Sr2K2NiO2Se2 in I4/mmm by PBEsol+U => largest on-site spin moment 1.770 μB
TaMoGe2Si2 in C2/m by DFT (PBEsol) => volume 14.6 Å³/atom
TaWZr2C4 in P2/m by DFT (PBEsol) => compression modulus 301 GPa
Co2Ni3Ru3 in Immm by DFT-LDA (remark: doubtful: it includes the strain energy of another functional's geometry) => formation energy from the elements 0.15 eV per atom
Zr3Te2 in I4/mmm by RPA@r2SCAN => formation energy from the elements -0.83 eV per atom
Co2FeGa in P4/mmm, same cell size and shape as Co2FeAl by BLYP => net magnetic moment μ 1.23 μ_B/atom [measured: unstrained Co2FeGa (Fm-3m): saturation moment per atom 1.292 μB]
Mo3Mn3Ir3Si2Ge in Imm2 by MACE-MPA-0 (machine-learned potential) => transverse sound velocity vt of the polycrystalline aggregate 2.872 km s⁻¹, Debye characteristic temperature from elastic data 400.6 K
Hf4InPtN2 in P-6m2 by r2SCAN meta-GGA => volume 16.0 Å³/atom
Ru3P2 in P-3m1 by HSE06 hybrid DFT => volume 13.5 Å³/atom
Mo2SSe2Te in P3m1, same cell size and shape as Sn2SSe2Te by rev-vdW-DF2 => computed Eg 0.00 eV
ZnTe in F-43m, -1% biaxial strain in the (001) plane by PET-MAD-S 1.6 (machine-learned potential) => strain-induced change in total energy 1.226 meV per atom, average in-plane normal stress (+ tensile, − compressive) -0.677 GPa
elemental fluorine in P6_3/m, at 4 GPa by CAM-B3LYP => computed Eg 10.09 eV
Mn7S3Te4 in Imm2 by HISS (remark: not the ground state) => net magnetic moment μ 2.50 μ_B/atom
dititanium nitride in R-3m by DFT (PBEsol) (remark: doubtful: the cell is unstable against strain in DFT) => C11 336.3 GPa, C12 112.5 GPa, C13 92.54 GPa, C33 311.3 GPa, C44 -4.99 GPa
Cd3Hg3Se2Te4 in Cm, -1.2% strain applied along the [010] axis by r2SCAN meta-GGA => volume 33.0 Å³/atom
BaSrGe2O6 in Fm-3m by MACE-MPA-0 (machine-learned potential) => isotropic shear modulus μ (Hill approximation) 111.4 GPa, VRH Young's modulus 271.9 GPa, polycrystalline Poisson's ratio ν (Hill average) 0.221, vL (polycrystal) 6.953 km s⁻¹, transverse sound velocity vt of the polycrystalline aggregate 4.162 km s⁻¹, Debye characteristic temperature from elastic data 598.2 K
Pt3Cd in P-6m2 by DFT (PBEsol) => compression modulus 225 GPa
Cu2GaAlO4 in P-3m1 by PBEsol+U+D3 => computed Eg 1.53 eV [measured: CuAl0.5Ga0.5O2 (alloy, R-3m): band gap 2.84 eV (optical absorption)]
SnHf2S2Se4 in C2 by rVV10 => formation energy from the elements -1.01 eV per atom
Nb4TiN5 in Amm2 by SCAN+rVV10 => DOS within ~0.2 eV of EF 0.382 states/eV per atom
LaTiTaO6 in P-31c, -0.5% (0001) biaxial strain by r2SCAN meta-GGA => lattice parameter a 5.191 Å, c lattice constant 10.39 Å, mass density 6.353 g/cm^3, ⟨dNN⟩ 2.015 Å, shortest O–neighbor distance in the first coordination shell 1.957 Å, maximum first-shell O–neighbour separation r_max 1.980 Å
MgCN2 in P63/mmc, at 3 GPa by DFT-LDA => volume 10.2 Å³/atom
InAl2P3 in I-4m2, at 8 GPa by HSE06 hybrid DFT => computed lowest direct bandgap 2.420 eV
Be2Zn2SeTe3 in Cm by DFT (PBEsol) => electron effective mass m* 0.19 m₀
Al5PN2Sb2 in Imm2 by r2SCAN meta-GGA => mass density 4.001 g/cm^3, ⟨dNN⟩ 2.171 Å, lattice parameter a 3.583 Å, lattice parameter b 3.629 Å, c lattice constant 27.92 Å, average of the 4 shortest interatomic distances from the N site 1.980 Å
RhIn2 in Cmc2_1, -3% strain applied along the [001] axis by DFT (PBEsol) => lowest zone-center optical phonon frequency (negative if imaginary) 25.65 1/cm
CuCd2GaSe4 in I-4, same cell size and shape as CuCd2GaS4 by PET-MAD-S 1.6 (machine-learned potential) (remark: without LO-TO splitting) => highest optical phonon frequency at Γ 300 1/cm
chalcopyrite silver indium ditelluride by DFT-LDA => lowest zone-center optical phonon frequency (negative if imaginary) 26.66 1/cm
Rb2BiOF5 in I4mm by PBE0 => lowest zone-center optical phonon frequency (negative if imaginary) -31.37 1/cm
MoNAs in Cmc2_1 by DFT (PBEsol) => DOS within ~0.2 eV of EF 0.338 states/eV per atom, isotropic shear modulus μ (Hill approximation) 124.3 GPa, VRH Young's modulus 315.6 GPa, polycrystalline Poisson's ratio ν (Hill average) 0.270, vL (polycrystal) 6.881 km s⁻¹, transverse sound velocity vt of the polycrystalline aggregate 3.862 km s⁻¹
CuSnF6 in P-1 by PBEsol+SOC => net magnetic moment μ 0.12 μ_B/atom
RuPdZn2 in Fm-3m by HSE06 hybrid DFT => computed Eg 0.00 eV